DFT results

trigonal Mg2Hg2Te3I2 [P-3m1, No. 164] by r²SCAN+rVV10 → magnetic moment 0.0 μB/atom
orthorhombic platinum silicide Pt5Si3 [Pbam, No. 55], (021)-oriented surface by r²SCAN (remark: perhaps lowered by a distortion) → surface formation energy 1.2 J m-2
hexagonal rhenium ruthenium boride ReRuB4 [P-6m2, No. 187] by r²SCAN → formation enthalpy -0.4 eV atom⁻¹
hexagonal silver scandium telluride AgScTe2 [P63mc, No. 186], temperature: 900, bands: hse06, carriers: electrons, doping: 19 by perturbation theory (r²SCAN) → electronic relative permittivity εel provided to AMSET 10.6
Li3GeSb3Te7 [R3], temperature: 600, bands: hse06, carriers: electrons, doping: 19 by AMSET without the carriers' screening of phonons (r²SCAN's bands fitted to HSE06's, with spin-orbit coupling) → polar optical phonon scattering rate of electrons in the pure crystal at 600 K 126.5 per ps, Seebeck coefficient calculated with AMSET at 600 K and an electron concentration of 10¹⁹ cm⁻³ -425 uV/K
orthorhombic FeGeO3F [Amm2, No. 38] by r²SCAN+U → magnetic moment 0.0 μB/atom
Li5AgIn4Al2Te12 [I-4], (103) surface by r²SCAN → surface formation energy 0.3 J m-2
trigonal ScTi2B2N2 [P-3m1, No. 164] by r²SCAN → ρ 4.74 g/cm3, energy relative to the most stable decomposition products 13 meV atom⁻¹, cohesive energy 6.70 eV atom⁻¹, DOS at the Fermi level 0.22 per eV per atom
monoclinic Ta2TeO8 [P21/c, No. 14] by HSE → formation enthalpy -2.1 eV atom⁻¹
cubic tin arsenide Sn3As4 [P-43m, No. 215], temperature: 900, bands: hse06, carriers: electrons, doping: 19 by perturbation theory (r²SCAN) → electronic relative permittivity εel provided to AMSET 14.9
trigonal CdSnGeP2Cl2 [P3m1, No. 156] by r²SCANh → volume per atom 26 Å³/atom
triclinic Rb3Ba2WReSiO12 [P-1, No. 2], gap: HSE06, wavelength: 589, thickness: 500 by an independent-particle absorption spectrum (r²SCAN, shifted to HSE06's gap) → calculated optical absorption edge minus bandgap 0.23 eV, refractive index at a wavelength of 589 nm 1.72, birefringence at 589 nm 0.018
hexagonal tantalum heminitride [P63/mmc, No. 194] by r²SCAN → magnetic moment 0.0 μB/atom
triclinic Na14Cu7Ti5Sn2O28 [P-1, No. 2] by HSE06, on the structure from r²SCAN+U, of the electrons alone, at long wavelengths → n_max − n_min 0.405, refractive index n 1.971
half-Heusler LiAlSi by HSE → calculated bandgap 0.5 eV
chalcopyrite zinc germanium dinitride, temperature: 300 by HSE → lattice thermal conductivity along the c axis at 300 K (BTE, HSE06) 70.62 W/m-K
cubic Cd4In6Sb12Te [I-43m, No. 217], temperature: 300, bands: hse06, carriers: electrons, doping: 19 by perturbation theory (r²SCAN) → electronic relative permittivity εel provided to AMSET 11.4
trigonal trimagnesium diphosphide [P-3m1, No. 164] by r²SCAN with independent particles and G0W0's gap, where absorption reaches 1 per μm (remark: by direct transitions alone, 1.01 eV above the indirect gap) → photon energy at α = 1 × 10⁴ cm⁻¹ 3.27 eV
orthorhombic titanium ruthenium silicide TiRuSi [Pnma, No. 62] by r²SCAN → volume per atom 14 Å³/atom; vs measured: TiRuSi (Ima2): volume = 14.16 Å³/atom (diffraction)
tetragonal BeGeN2 [P41212, No. 92] by HSE → calculated direct gap Eg^dir 5.00 eV; vs measured: BeGeN2 (Pmc21): band gap = 4.9 eV (powder, diffuse reflectance)
orthorhombic AlSiCN [Pmn21, No. 31] by r²SCAN → calculated direct gap Eg^dir 4.22 eV
cubic lithium beryllium antimonide LiBeSb [F-43m, No. 216] by r²SCAN+rVV10 → bulk modulus B0 59 GPa
rhombohedral calcium yttrium nitride Ca2YN2 [R-3m, No. 166] by r²SCAN → magnetic moment 0.0 μB/atom
rhombohedral ordered Sn0.5Ge0.5Te [R3m, No. 160] by r²SCAN → magnetic moment 0.0 μB/atom